Relaxed structures from a DFT study of cubic BN (F-43m) with Ge on 1.56% of the N sites (1.3×10²¹ cm⁻³); periodic array of neutral dopants, at the undoped r2SCAN lattice

They can include metastable forms, forms that only their symmetry keeps from distorting, and reference structures, such as a clean host or a free molecule. Many lattices were held, and may come from another functional.

A doped cell (64 B, 1 Ge and 63 N atoms, net moment 1 μB), relaxed in r2SCAN on the undoped crystal's lattice:
128
Lattice="0 7.2194 7.2194 7.2194 0 7.2194 7.2194 7.2194 0" pbc="T T T"
B 3.61 3.609 0.002
N 2.711 2.711 0.906
N 4.508 4.508 0.906
N 0.895 0.963 0.969
N 6.257 6.325 0.969
B 0.003 1.831 1.832
B 3.612 1.805 1.807
B 1.807 3.609 1.805
B 5.414 3.608 1.807
B 3.61 5.413 1.805
B 7.206 5.421 1.822
B 5.388 7.216 1.832
B 9.017 7.232 1.822
N 2.711 0.903 2.713
N 0.903 2.707 2.708
N 4.514 2.705 2.709
N 2.711 4.508 2.703
N 6.316 4.509 2.713
N 4.513 6.316 2.708
N 8.12 6.319 2.712
N 6.311 8.127 2.718
B 1.805 1.804 3.61
B 0.003 3.582 3.583
B 3.612 3.608 3.609
B 7.219 3.61 3.612
B 5.415 5.414 3.61
B 9.024 5.415 3.613
B 3.637 7.216 3.583
B 7.215 7.224 3.613
B 10.829 7.22 3.612
B 5.415 9.023 3.611
N 4.51 0.902 4.513
N 2.711 2.702 4.512
N 6.318 2.709 4.513
N 0.895 4.446 4.452
N 4.518 4.509 4.512
N 8.122 4.513 4.513
N 2.774 6.325 4.452
N 6.318 6.317 4.513
N 9.926 6.317 4.513
N 4.523 8.127 4.507
N 8.122 8.121 4.513
N 6.311 9.916 4.507
B 7.222 1.813 5.417
B 5.417 3.61 5.414
B 3.627 5.421 5.402
B 7.22 5.415 5.415
B 5.418 7.224 5.41
B 9.024 7.219 5.415
B 12.625 7.217 5.417
B 7.215 9.021 5.41
B 10.829 9.022 5.414
B 3.637 9.051 5.418
B 5.388 10.802 5.418
B 9.017 10.812 5.402
N 6.273 0.946 6.328
N 4.509 2.71 6.316
N 8.124 2.709 6.319
N 2.737 4.483 6.316
N 6.318 4.513 6.317
N 9.927 4.512 6.318
Ge 0.872 6.347 6.287
N 4.517 6.319 6.315
N 8.122 6.317 6.317
N 11.73 6.315 6.319
N 6.318 8.121 6.317
N 9.926 8.121 6.317
N 2.774 8.182 6.309
N 4.513 9.926 6.318
N 8.12 9.922 6.315
N 6.257 11.665 6.309
B 9.029 1.818 7.225
B 3.631 3.588 7.219
B 7.219 3.611 7.222
B 5.418 5.415 7.219
B 9.025 5.414 7.22
B 12.621 5.409 7.225
B 3.627 7.232 7.212
B 7.22 7.219 7.219
B 10.828 7.22 7.222
B 5.415 9.024 7.22
B 9.024 9.021 7.219
B 12.614 9.044 7.221
B 7.206 10.812 7.212
B 14.304 7.354 7.403
B 9.194 12.464 7.389
N 6.312 2.717 8.126
N 4.515 4.512 8.122
N 8.123 4.512 8.122
N 6.318 6.317 8.121
N 9.927 6.316 8.122
N 4.518 8.122 8.125
N 8.122 8.121 8.121
N 11.722 8.127 8.126
N 6.316 9.921 8.125
N 9.927 9.924 8.122
N 2.737 6.318 8.151
N 8.121 11.702 8.151
B 5.415 3.61 9.023
B 3.631 5.415 9.046
B 7.219 5.411 9.023
B 5.417 7.22 9.024
B 9.027 7.22 9.023
B 7.219 9.022 9.024
B 10.828 9.024 9.023
B 9.024 10.807 9.046
N 6.312 4.508 9.917
N 4.509 6.318 9.923
N 8.124 6.315 9.925
N 6.318 8.121 9.925
N 9.931 8.127 9.917
N 8.121 9.93 9.923
N 11.73 9.928 9.925
N 9.927 11.731 9.93
B 9.029 5.409 10.816
B 7.222 7.217 10.821
B 5.416 9.022 10.831
B 9.026 9.044 10.81
B 10.828 10.83 10.829
B 12.614 12.632 10.81
N 6.273 6.306 11.688
N 8.133 8.165 11.688
N 9.931 9.936 11.726
N 11.722 11.727 11.726
B 9.208 7.354 12.499
B 14.304 12.45 12.499
B 9.027 10.83 12.633
B 10.828 12.631 12.633

A doped cell (64 B, 1 Ge and 63 N atoms, net moment 1 μB), relaxed in r2SCAN on the undoped crystal's lattice:
128
Lattice="0 7.2194 7.2194 7.2194 0 7.2194 7.2194 7.2194 0" pbc="T T T"
B 3.609 3.611 0.001
N 2.709 2.712 0.904
N 4.508 4.51 0.904
N 0.896 0.953 0.953
N 6.267 6.323 0.953
B 0.001 1.828 1.828
B 3.61 1.805 1.805
B 1.806 3.611 1.804
B 5.414 3.609 1.805
B 3.609 5.413 1.804
B 7.217 5.412 1.819
B 5.391 7.219 1.828
B 9.027 7.222 1.819
N 2.709 0.904 2.712
N 0.903 2.707 2.707
N 4.512 2.707 2.707
N 2.709 4.51 2.703
N 6.315 4.51 2.712
N 4.512 6.316 2.707
N 8.122 6.317 2.71
N 6.313 8.126 2.716
B 3.609 0.001 3.611
B 1.806 1.804 3.611
B 5.414 1.805 3.609
B 0.001 3.586 3.586
B 3.61 3.609 3.609
B 7.218 3.611 3.611
B 5.415 5.413 3.611
B 9.026 5.413 3.612
B 3.633 7.219 3.586
B 7.218 7.221 3.612
B 5.415 9.023 3.61
N 4.508 0.904 4.51
N 2.709 2.703 4.51
N 6.315 2.712 4.51
N 0.896 4.462 4.462
N 4.517 4.51 4.51
N 8.121 4.513 4.513
N 2.758 6.323 4.462
N 6.318 6.317 4.513
N 9.926 6.317 4.513
N 4.52 8.126 4.508
N 8.122 8.121 4.513
N 6.313 9.918 4.508
B 3.609 1.804 5.413
B 7.217 1.819 5.412
B 5.415 3.611 5.413
B 9.026 3.612 5.413
B 3.624 5.412 5.412
B 7.22 5.415 5.415
B 10.827 5.413 5.413
B 5.417 7.221 5.413
B 9.024 7.219 5.415
B 12.62 7.222 5.412
B 3.633 9.048 5.415
B 7.218 9.022 5.413
B 5.391 10.805 5.415
B 9.027 10.815 5.412
N 6.267 0.953 6.323
N 4.512 2.707 6.316
N 8.122 2.71 6.317
N 2.758 4.462 6.323
N 6.318 4.513 6.317
N 9.926 4.513 6.317
Ge 0.902 6.317 6.317
N 4.515 6.317 6.317
N 8.122 6.317 6.317
N 11.729 6.317 6.317
N 6.318 8.121 6.317
N 9.926 8.121 6.317
N 2.758 8.172 6.311
N 4.512 9.927 6.318
N 8.122 9.924 6.317
N 6.267 11.681 6.311
B 5.391 1.828 7.219
B 9.027 1.819 7.222
B 3.633 3.586 7.219
B 7.218 3.612 7.221
B 5.417 5.413 7.221
B 9.024 5.415 7.219
B 12.62 5.412 7.222
B 3.624 7.222 7.222
B 7.22 7.219 7.219
B 10.827 7.221 7.221
B 5.415 9.023 7.22
B 9.026 9.022 7.221
B 7.217 10.815 7.222
B 14.284 7.374 7.374
B 9.179 12.479 7.374
N 6.313 2.716 8.126
N 4.52 4.508 8.126
N 8.122 4.513 8.121
N 6.318 6.317 8.121
N 9.926 6.317 8.121
N 4.517 8.124 8.124
N 8.121 8.121 8.121
N 11.723 8.126 8.126
N 6.315 9.922 8.124
N 9.931 9.918 8.126
N 2.758 6.311 8.172
N 8.128 11.681 8.172
B 5.415 3.61 9.023
B 3.633 5.415 9.048
B 7.218 5.413 9.022
B 5.415 7.22 9.023
B 9.026 7.221 9.022
B 7.218 9.023 9.023
B 10.828 9.023 9.023
B 9.023 10.805 9.048
N 6.313 4.508 9.918
N 4.512 6.318 9.927
N 8.122 6.317 9.924
N 6.315 8.124 9.922
N 9.931 8.126 9.918
N 8.121 9.927 9.927
N 11.731 9.927 9.927
N 9.931 11.728 9.935
B 5.391 5.415 10.805
B 9.027 5.412 10.815
B 7.217 7.222 10.815
B 9.023 9.048 10.805
B 10.828 10.83 10.83
N 6.267 6.311 11.681
N 8.128 8.172 11.681
N 9.931 9.935 11.728
N 11.723 11.728 11.728
B 9.179 7.374 12.479
B 14.284 12.479 12.479
